Sb2PCl [P3m1], at 3 GPa
functional: PW91
calculated electronic band gap: 0.00 eV

In<sub>4</sub>CuAg [I422], uniaxial strain ∥ [001]: +2%
functional: r2SCAN+D3(BJ)
calculated electronic band gap: 0.00 eV

PtNiFe<sub>2</sub>B<sub>4</sub> [Pm], biaxially strained by -2% in the (001) plane
functional: GGA-PBEsol
calculated electronic band gap: 0.00 eV

BNO<sub>4</sub> [P2<sub>1</sub>], under 15 GPa
functional: GLLB-SC
calculated electronic band gap: 9.18 eV

AgW<sub>3</sub>S<sub>3</sub> [P6<sub>3</sub>/m]
functional: GFN1-xTB (tight binding)
calculated electronic band gap: 0.00 eV

Hg6PAs3 [R-3m], on the lattice of Cd6PAs3
functional: GGA-PBE
calculated electronic band gap: 0.00 eV

SnCu<sub>3</sub>Ni<sub>3</sub>Li [Amm2], ε<sub>biax</sub> = -2.4% in the (100) plane, all other strains zero
functional: LDA
calculated electronic band gap: 0.00 eV

GaNO<sub>4</sub> [P3<sub>2</sub>21]
functional: GGA-PBE
calculated electronic band gap: 3.52 eV

CuO<sub>2</sub> [Fd-3m], biaxially strained by +1% in the (001) plane
functional: GGA-PBEsol
calculated electronic band gap: 0.00 eV

TiSiO4 [P21]
functional: GGA-PBEsol
calculated electronic band gap: 4.13 eV

WMo3S6Se2 [Pmm2], +2.4% shear strain between [100] and [001]
functional: r2SCAN+D3(BJ)
calculated electronic band gap: 0.95 eV

Zn<sub>4</sub>Pd<sub>2</sub>AuPt [Pmmm]
functional: RPBE
calculated electronic band gap: 0.00 eV

GeSi<sub>5</sub>N<sub>8</sub> [R-3m], biaxially strained by -1.5% in the (0001) plane
functional: HSE06@PBE
calculated electronic band gap: 3.93 eV

AlAuCl<sub>4</sub> [C2/m]
functional: B3LYP
calculated electronic band gap: 2.92 eV

AgNaO [I4/mmm], input structure in space group I-4m2
functional: HSE06@PBE
calculated electronic band gap: 2.38 eV

ZrGeO<sub>4</sub> [P2/c], constrained to the ZrSiO<sub>4</sub> lattice
functional: HSE06@PBE
calculated electronic band gap: 5.56 eV

MgSnSSe [Pmm2], constrained to the PbMgSSe lattice
functional: HSE06
calculated electronic band gap: 0.76 eV

AlGaO<sub>3</sub> [Cm], biaxially strained by -3% in the (010) plane
functional: HSE06@PBE
calculated electronic band gap: 5.13 eV
measured: AlGaO3 (alloy, R-3c): band gap 6.45 eV (film, XPS energy-loss onset)

Ti<sub>3</sub>HfO<sub>8</sub> [C2/m]
functional: HSE06+D3(BJ)-ATM
calculated electronic band gap: 3.44 eV

Sn2V4C3Ge3 [P3m1]
functional: rev-vdW-DF2
calculated electronic band gap: 0.00 eV

Hg2MgSTe2 [Imm2], +2% uniaxial strain along [100]
functional: GGA-PBEsol
calculated electronic band gap: 0.00 eV

TiZrSr<sub>2</sub>O<sub>6</sub> [P4/mmm]
functional: GGA-PBEsol
calculated electronic band gap: 1.84 eV

TiMo<sub>2</sub>N<sub>3</sub> [P2/m], constrained to the Zr<sub>2</sub>TiN<sub>3</sub> lattice
functional: GGA-PBE
calculated electronic band gap: 0.00 eV

VTiS<sub>2</sub>Te<sub>2</sub> [P3m1], constrained to the MoVS<sub>2</sub>Te<sub>2</sub> lattice
functional: LDA
calculated electronic band gap: 0.00 eV